| Compound | Symmetry | Case | Functional | Remark | Result | observed |
|---|---|---|---|---|---|---|
| ordered PbHf0.5Ti0.5O3 | No. 225 | - | SCAN | - | hole conductivity effective mass (directional harmonic mean) 0.460 m_0 | - |
| Br4GaNa | No. 63 | - | LDA | - | hole conductivity effective mass (directional harmonic mean) 1.605 m_0 | - |
| CuAu-type CuInS2 | - | - | r²SCAN | - | hole conductivity effective mass (directional harmonic mean) 0.223 m_0; polycrystalline shear modulus in the Voigt-Reuss-Hill approximation 27.17 GPa; E_VRH 72.65 GPa; elastic stiffness constant C11 124.0 GPa; elastic stiffness constant C12 38.39 GPa | CuInS2 (roquesite, I-42d): hole mass 1.3 m_e (Hall effect) |
| BN | No. 187 | +3% biaxial strain in the (0001) plane | rev-vdW-DF2 | doubtful | hole conductivity effective mass (directional harmonic mean) 0.974 m_0 | - |
| SnGeS4 | P-3m1 | +3.38% shear strain between [11-20] and [0001] | rev-vdW-DF2 | doubtful | hole conductivity effective mass (directional harmonic mean) 1.002 m_0 | - |
| Al2Se3 | R3 | - | PBEsol+D3(BJ) | doubtful | hole conductivity effective mass (directional harmonic mean) 0.506 m_0 | - |
| AgAlSSe | No. 160 | - | r2SCAN+D3(BJ) | doubtful: the gap is so narrow that the bands may be inverted | hole conductivity effective mass (directional harmonic mean) 0.374 m_0 | - |
| Hf2O8TiV | No. 8 | -2.25% uniaxial strain along [001], other dimensions held | r²SCAN | doubtful | hole conductivity effective mass (directional harmonic mean) 6.353 m_0; strain energy E_s 6.526 meV/atom | - |
| Ga3PAs2 | P3m1 | - | PBEsol | - | hole conductivity effective mass (directional harmonic mean) 0.115 m_0; polycrystalline shear modulus in the Voigt-Reuss-Hill approximation 46.36 GPa; E_VRH 115.1 GPa; elastic stiffness constant C11 143.6 GPa; elastic stiffness constant C12 43.33 GPa | - |
| AlGaInO6Y | No. 146 | +1% biaxial strain in the (0001) plane | r2SCAN+D3(BJ)-ATM | doubtful | hole conductivity effective mass (directional harmonic mean) 2.252 m_0 | - |
| tetragonal H2LiN | - | at 2 GPa | PBEsol | - | hole conductivity effective mass (directional harmonic mean) 3.607 m_0 | - |
| Sn2ZrGeS4Se4 | C2 | - | r²SCAN | doubtful | hole conductivity effective mass (directional harmonic mean) 1.464 m_0 | - |
| rock salt BrK | No. 225 | at 1 GPa | PBE | - | hole conductivity effective mass (directional harmonic mean) 1.258 m_0 | - |
| PbS3Se3Zn5 | No. 8 | - | LDA | - | hole conductivity effective mass (directional harmonic mean) 0.600 m_0 | - |
| ordered GeS0.5Se0.5 | No. 11 | -1.5% uniaxial strain along [010] | rev-vdW-DF2 | doubtful | hole conductivity effective mass (directional harmonic mean) 0.490 m_0 | - |
| PtSe2 | - | two-dimensional crystal, -2.4% uniaxial strain in its plane, at right angles to a shortest lattice vector | PW91 | - | hole conductivity effective mass (directional harmonic mean) 1.664 m_0 | - |
| In4O7V2 | No. 164 | - | r²SCAN | - | hole conductivity effective mass (directional harmonic mean) 0.199 m_0 | - |
| CdI2 | - | two-dimensional crystal | PBEsol+D3 | - | hole conductivity effective mass (directional harmonic mean) 0.619 m_0; average in-plane Young's modulus Y_2D 29.00 N/m | - |
| ordered Mg0.5Zn0.5O | No. 31 | - | PBE+D3(BJ) | - | hole conductivity effective mass (directional harmonic mean) 0.929 m_0 | - |
| AsB6N5 | No. 155 | - | r2SCAN+rVV10 | - | hole conductivity effective mass (directional harmonic mean) 0.447 m_0 | - |
| wurtzite CdTe | - | -1% uniaxial strain along [1-100] | LDA | - | hole conductivity effective mass (directional harmonic mean) 0.154 m_0; strain energy E_s 0.434 meV/atom; stress along the uniaxial loading direction (positive for tension) -0.410 GPa | unstrained CdTe (F-43m): hole mass 0.72 mₑ (of the heavy hole) |
| ordered Ge0.25Si0.75O2 | No. 143 | -1.5% biaxial strain in the (0001) plane, other dimensions held | PBEsol | - | hole conductivity effective mass (directional harmonic mean) 1.785 m_0 | - |
| Ge2MgN4Sn | No. 8 | - | LDA | doubtful | hole conductivity effective mass (directional harmonic mean) 0.818 m_0 | - |
| Sn2ZrTiO6 | Pmm2 | -3% uniaxial strain along [010] | PBEsol | doubtful | hole conductivity effective mass (directional harmonic mean) 0.434 m_0 | - |